orthorhombic lanthanum tantalum oxynitride (LaTaON2) (Pmc2_1, orthorhombic); HSE06 hybrid DFT; calculated least direct gap 2.46 eV [experiment: LaTaON2 (alloy, Imma): band gap = 2.0 eV (optical measurement)]
Ba(N3)2 (C2/m); HSE06 hybrid DFT; calculated least direct gap 3.84 eV
Li4(CN2)F2 (R-3m); HSE06 hybrid DFT; calculated least direct gap 5.53 eV; density 1.93 g/cm³; energy above competing phases 31 meV/atom
tetragonal silver aluminium telluride (AgAlTe2) (P-4m2, tetragonal); HSE06 hybrid DFT; calculated least direct gap 1.48 eV [experiment: AgAlTe2 (I-42d): band gap = 2.3 eV]
orthorhombic SmSI (Pmmn, orthorhombic); HSE06 hybrid DFT (remark: 4f levels left out); calculated least direct gap 3.54 eV
RbBaInAs2 (Ima2); HSE06 hybrid DFT; calculated least direct gap 1.78 eV; density 4.71 g/cm³; energy above competing phases 23 meV/atom
orthorhombic metaboric acid (HBO2) (P2_12_12_1, orthorhombic); HSE06 hybrid DFT; calculated least direct gap 9.12 eV
monoclinic TaTiScO6 (C2/m, monoclinic); HSE06 hybrid DFT; calculated least direct gap 4.10 eV; calculated band gap with spin-orbit coupling 3.98 eV
orthorhombic AgAcBaO3 (Pmmn, orthorhombic); HSE06 hybrid DFT; calculated least direct gap 2.05 eV
tetragonal MgCuCsS2 (I-4m2, tetragonal); HSE06 hybrid DFT; calculated least direct gap 3.23 eV
tetragonal double perovskite GaSr2SbO6; r2SCAN meta-GGA; calculated least direct gap 2.25 eV
elpasolite Cs2NaLaCl6 (Fm-3m); HSE06 hybrid DFT; calculated least direct gap 6.52 eV